[GGA-PBEsol] NaLiS2 (space group P3m1), +0.75% biaxial strain in the (0001) plane: computed band gap = 1.13 eV
[GGA-PBE] CsRbPtCl6 (space group F-43m), P = 4 GPa: computed smallest direct gap = 1.593 eV
[GGA-PBEsol] InGaAlSb3 (space group P3m1): density = 5.178 g/cm³, mean distance to the nearest neighbour = 2.683 Å, lattice constant a = 4.435 Å, lattice constant c = 10.86 Å, mean distance from the Sb site to its 4 nearest neighbours = 2.717 Å
[GGA-PBEsol] Bi4PO4I (space group C2/m), (010) in-plane biaxial strain of -1%: lattice constant a = 12.57 Å, lattice constant b = 3.883 Å, lattice constant c = 8.071 Å, density = 9.243 g/cm³, mean distance to the nearest neighbour = 2.415 Å, shortest distance from Bi to its first shell of neighbours = 2.209 Å
[SevenNet-0+D3(BJ) (machine-learned potential)] HgZn2O3 (space group R3), under biaxial strain of +3.6% in the (0001) plane, other dimensions fixed: energy relative to the unstrained cell = 24.21 meV/atom, mean in-plane stress, positive in tension = 7.298 GPa
[r²SCAN] HgTe (mercury telluride) (space group P63/mmc): volume = 36.5 Å³/atom; vs observed: HgTe (F-43m): volume 34.01 Å³/atom (diffraction)
[PET-OMat-S (machine-learned potential)] Ru3IrCo3 (space group P3m1), -1% strain applied along the [0001] axis: volume = 12.7 Å³/atom
[GGA-PBEsol] SnZrO3 (space group R3m), (0001) in-plane biaxial strain of -1% (remark: without LO-TO splitting): highest zone-center phonon frequency = 604 cm-1
[GGA-PBE] RuCoNi2Al4 (space group R-3m): formation energy = -0.64 eV/atom
[PET-OMAD-S (machine-learned potential)] Ga4Sb3Bi (space group Amm2): bulk modulus = 46 GPa
[GGA-PBEsol] NaSbO3 (sodium antimonate) (space group Pm-3m): volume = 12.1 Å³/atom; vs observed: NaSbO3 (R-3): volume 12.92 Å³/atom (diffraction)
[GGA-PBE] CaO (calcium oxide), 2D sheet: height between the outermost atoms = 2.400 Å, lattice constant a = 3.330 Å, mean distance from the Ca site to its 5 nearest neighbours = 2.357 Å
[SCAN] VPd3 (space group Pm-3m) (remark: not the ground state): volume = 14.5 Å³/atom; vs observed: VPd3 (I4/mmm): volume 14.34 Å³/atom (diffraction)
[r²SCAN] MnCoNi (space group P3m1), (0001) in-plane biaxial strain of +3%: density of states within about 0.2 eV of the Fermi level = 0.979 states/eV per atom, mean Fermi velocity = 2.286 10⁵ m/s, spin polarisation near the Fermi level = -56.18 %, largest spin moment on one atom = 3.186 μB
[SevenNet-l3i5 (machine-learned potential)] VZrTi2N4 (space group C2/m): bulk modulus = 267 GPa
[GLLB-SC] cubic lithium antimonide, (111) in-plane biaxial strain of +1.2%: computed band gap = 1.60 eV; vs observed: unstrained Li3Sb (β, Fm-3m): band gap 1.25 eV
[GGA-PBE] CdZnSSe (space group Cm): volume = 24.8 Å³/atom
[GGA-PBE] A-type Pr2O3 (space group P-3m1): density of states within about 0.2 eV of the Fermi level = 1.852 states/eV per atom, spin polarisation near the Fermi level = 100 %, largest spin moment on one atom = 1.847 μB
[SevenNet-0 (machine-learned potential)] KTiSSe (space group Pmm2) (remark: without LO-TO splitting): highest zone-center phonon frequency = 300 cm-1
[r²SCAN] Co3Ni4Al4 (space group P3m1): computed band gap = 0.00 eV
[GGA-PBE] FeCoB (space group Fmmm): density of states within about 0.2 eV of the Fermi level = 0.694 states/eV per atom, spin polarisation near the Fermi level = -23.16 %, largest spin moment on one atom = 1.972 μB
[r²SCAN] HfTiS6, 2D sheet, biaxial in-plane strain ε = +2% (remark: doubtful): electron affinity = 5.18 eV
[rev-vdW-DF2] TaMoO4 (space group Pm): mean distance from the O site to its 3 nearest neighbours = 2.058 Å
[GLLB-SC] SnSiSe4 (space group C2), -1.5% biaxial strain in the (010) plane: computed band gap = 1.97 eV